## Nb7Ru6B8 (P6/m)
r2SCAN results
calculated bandgap energy: 0.00 eV

## AlMoB MAB phase (Cmcm, No. 63)
r2SCAN+rVV10 results
cell volume per atom: 11.5 Å^3/atom
expt.: volume 11.61 Å³/atom (diffraction)

## Zr2SiAs3 (P-4m2, No. 115)
r2SCAN results
density ρ: 6.49 g cm⁻³
decomposition energy ΔEd (compound minus competing phases): 33 meV per atom
cohesive energy Ec: 5.01 eV/atom
electronic DOS g(EF): 0.26 per eV per atom

## C4S2F12 (P21/c)
r2SCAN+rVV10 results
bulk modulus K: 15 GPa

## (102) ZnSiAsP surface (I2_12_12_1, No. 24), slab: large
the study of adsorption in HSE06 (starting from r2SCAN's structures) results
O adsorption energy (HSE06): 0.20 eV
S adsorption energy (HSE06): -0.33 eV
oxygen adsorption energy minus sulfur adsorption energy with the HSE06 hybrid functional: 0.529 eV

## BaAl2Te4 (P4/nbm)
the study of doping limits (r2SCAN+rVV10, against HSE06's band edges) results
n-type doping limit below the CBM: -0.13 eV
p-type doping limit above the VBM: 0.11 eV
min(n-type doping limit below CBM, p-type doping limit above VBM): -0.13 eV

## SnAg2BaS4 (I222, No. 23)
r2SCAN results
lowest formation energy of an AB + BA antisite defect pair: 1.19 eV

## cubic CaSiO3 perovskite (Pm-3m)
HSE06 results
calculated smallest valence-to-conduction band separation at the same k-point: 6.98 eV
density ρ: 4.25 g cm⁻³
decomposition energy ΔEd (compound minus competing phases): 226 meV per atom
expt.: density 4.258 g/cm³ (cubic perovskite, zero-pressure value from Birch-Murnaghan fit to high-pressure data, diamond-anvil X-ray diffraction)

## Ir3Mo (Pm-3m, No. 221)
r2SCAN, from the Fermi surface results
mean plasma energy ħω_p: 6.54 eV

## WScN3 (C2/c, No. 15)
r2SCAN results
elastic shear modulus: 56 GPa
E: 146 GPa

## IrZn3Cd8Te12 (P1, No. 1)
r2SCAN+rVV10 results
maximum local magnetic moment: 0.51 μ_B
magnetisation μ0M: 0.02 T

## MnP-type nickel monosilicide, Al interstitial defect (Al_i)
r2SCAN results
remark: with one Ni atom pushed out of its site, with the framework broken
Eb of one added Al atom: -1.96 eV